Calculated properties

[DFT (PBE)] (100)-oriented monoclinic GaAlO3 surface, thickness t = 17.5 Å: calculated direct band gap = 3.260 eV; vs experimental value: GaAlO3 (alloy, R-3c): band gap 6.45 eV (film, XPS energy-loss onset)
[GLLB-SC] orthorhombic In2GaP3 (Imm2): calculated direct band gap = 1.766 eV
[HSE06 hybrid DFT] α-anhydrous magnesium chloride, 2D form, 1-layer-thick film: calculated direct band gap = 7.532 eV; vs experimental value: bulk MgCl2 (R-3m): band gap 7.5 eV (estimated from Cl K X-ray emission and absorption spectra)
[DFT (PBEsol)] Nb2O5 (Pmmn), (010) surface, 19.3 Å film: calculated direct band gap = 1.808 eV; vs experimental value: bulk Nb2O5 (orthorhombic, Pbam): band gap 3.5 eV
[RPBE] rhombohedral ScAlO3 (scandium orthoaluminate) (R3c): calculated direct band gap = 4.934 eV
[HSE06@PBE] hexagonal BaCl2 (barium dichloride) (P-62m), (10-10) facet, thickness t = 13.9 Å: calculated direct band gap = 6.060 eV
[HSE06@PBE] monoclinic Al4GeO8 (C2/m): calculated direct band gap = 5.967 eV
[DFT (PBEsol)] ScIn2Al3N6 (P31m), (10-10) surface, 9.8 Å film: calculated direct band gap = 1.669 eV
[HSE06@PBE] Ta2O5 (Cmmm): calculated direct band gap = 4.580 eV; vs experimental value: Ta2O5 (Amm2): band gap 4.0 eV (powder, diffuse reflectance)
[HSE06@PBE] β-Si3N4 (P63/m), (0001) surface, 5.8 Å film: calculated direct band gap = 3.728 eV; vs experimental value: bulk Si3N4 (cubic spinel, Fd-3m): band gap 4.8 eV (powder, soft X-ray absorption and emission spectroscopy)
[HSE06@PBE] MgZnO2 (P3m1), (11-20) surface, 8.2 Å film: calculated direct band gap = 3.791 eV; vs experimental value: MgZnO2 (alloy, P63mc): band gap 4.5 eV (film)
[HSE06@PBE] hawleyite (cadmium monosulfide), (110) facet, thickness t = 12.4 Å: calculated direct band gap = 2.347 eV; vs experimental value: bulk CdS (cubic, F-43m): band gap 2.48 eV
[HSE06 hybrid DFT] rhombohedral bismuth(III) iodide (R-3), 2D form, 2-layer stack: calculated direct band gap = 3.156 eV; vs experimental value: bulk BiI3 (R-3): smallest direct gap 1.96 eV (single crystal, spectroscopic ellipsometry)
[AM05] In5N4As (Imm2), (100) surface, 5.5 Å film: calculated direct band gap = 0.562 eV
[HSE06@PBE] Al2AsP (P3m1), (11-20) surface, 11.9 Å film: calculated direct band gap = 2.371 eV
[r2SCAN meta-GGA] HfZrO4 (P21): calculated direct band gap = 4.336 eV
[optB88-vdW] orthorhombic Li9Bi2Sb (Immm): calculated direct band gap = 0.693 eV
[PBE0@PBE] orthorhombic LiBiCl2Br2 (Cmmm), 2D form, 1-layer-thick film: calculated direct band gap = 4.821 eV
[DFT (PBE)] (100)-oriented t-hafnium(IV) oxide surface, thickness t = 21.6 Å: calculated direct band gap = 3.884 eV; vs experimental value: bulk HfO2 (phase not stated): smallest direct gap 5.9 eV
[HSE06@PBE] monoclinic Mo3S5Se (Cm), 2D form, 2-layer stack: calculated direct band gap = 2.083 eV
[r2SCAN+rVV10] orthorhombic Mo2SSe3 (Pmn21), 2D form, 2-layer stack: calculated direct band gap = 1.344 eV
[DFT (PBEsol)] HgCdSTe (P3m1), (11-20) surface, 8.7 Å film: calculated direct band gap = 1.052 eV
[PBE0@PBE] orthorhombic Ge2N2O (Cmc21): calculated direct band gap = 5.206 eV
[HSE06@PBE] (100)-oriented rutile-type silicon(IV) oxide surface, thickness t = 8.4 Å: calculated direct band gap = 6.679 eV; vs experimental value: bulk SiO2 (P42/mnm): optical gap 8.75 eV (single crystal, 290 K, optical absorption threshold)